Simulation summary

## Tl2Pb2S3 (space group C2/m), +1% biaxial strain in the (001) plane
vdW-DF-cx results
atomic volume: 28.4 Å³/atom

## TaLaBa2O6 (space group R-3, rhombohedral), -1.2% biaxial strain in the (10-10) plane
GGA-PBEsol results
atomic volume: 15.7 Å³/atom

## NiRuCoSc3 (space group I4/mmm, tetragonal)
GGA-PBEsol results
atomic volume: 15.2 Å³/atom

## CdHg3Te4 (space group Amm2)
GGA-PBEsol results
atomic volume: 36.5 Å³/atom

## Zr4C2TeSe (space group P-6m2, hexagonal)
r²SCAN results
atomic volume: 17.4 Å³/atom

## CdAg5Sr (space group I-4m2, tetragonal)
AM05 results
atomic volume: 20.2 Å³/atom

## Ca2Co4B4ON (space group Cmmm), +2.4% uniaxial strain along [100]
r²SCAN results
atomic volume: 10.4 Å³/atom

## h-boron nitride (space group P63/mmc, hexagonal), +2.4% uniaxial strain along [1-100]
LDA results
atomic volume: 8.6 Å³/atom
measured: unstrained BN (P63/mmc): volume 9.04 Å³/atom (diffraction)